DFT results

Task: estimate the r²SCAN result for BBa3O3P (P6_3/mmc, no. 194).
Answer: average volume per atom 22.4 A^3/atom
When it is measured, the volume is 22.13 Å³/atom (diffraction).

Q: What does PBEsol give for Si2TiZr (C2/m, no. 12)?
A: The average volume per atom is 15.9 A^3/atom.

Q: What does MS2 give for SrTiN2 (R-3m)?
A: The average volume per atom is 12.8 A^3/atom.

Q: What does r²SCAN give for Sr (Im-3m)?
A: The average volume per atom is 55.6 A^3/atom.
Experiment gives Sr (Fm-3m) a volume of 56.32 Å³/atom (diffraction).

Task: estimate the PET-OMAD-S (machine-learned potential) result for AlGaIn2Te4 (P1, no. 1).
Answer: average volume per atom 29.5 A^3/atom

Task: estimate the r2SCAN+rVV10 result for Mg2SSe4TeZn4 (C2/m, no. 12).
Answer: average volume per atom 19.6 A^3/atom

Task: estimate the PET-OMat-S (machine-learned potential) result for Br5CrLi2O (Cm, no. 8).
Answer: average volume per atom 28.8 A^3/atom

Task: estimate the SOGGA11-X result for B3Ca4LiN6 (Im-3m, no. 229).
Answer: average volume per atom 12.9 A^3/atom
As measured, it has a volume of 12.86 Å³/atom (diffraction).

Task: estimate the WC result for Te (R-3) (remark: doubtful: it relaxed to a cell whose proportions differ from the given one's by over 8%).
Answer: average volume per atom 34.0 A^3/atom
Experiment gives Te (P3121) a volume of 33.94 Å³/atom (diffraction).

Q: What does SevenNet-0 (machine-learned potential) give for MnMoNbW (Imm2, no. 44)?
A: The average volume per atom is 15.4 A^3/atom.

Task: estimate the optB88-vdW result for AgBa2NPt (P4/mmm, no. 123).
Answer: average volume per atom 25.8 A^3/atom

Task: estimate the r2SCAN+D3(BJ) result for Ge2O6Zr (P-31m, no. 162).
Answer: average volume per atom 10.4 A^3/atom

Q: What does HSE12 give for Lu2Se3 (C2/c, no. 15)?
A: The average volume per atom is 27.3 A^3/atom.

Task: estimate the HSE06 result for ErO2Sc (R-3m, no. 166).
Answer: average volume per atom 16.8 A^3/atom

Q: What does PBEsol give for AsNbP2Ta2 (Amm2, no. 38) (under uniaxial strain of -2% in the [001] direction)?
A: The average volume per atom is 15.9 A^3/atom.

Q: What does HSE06 give for Co3Si (Pm-3m)?
A: The average volume per atom is 11.5 A^3/atom.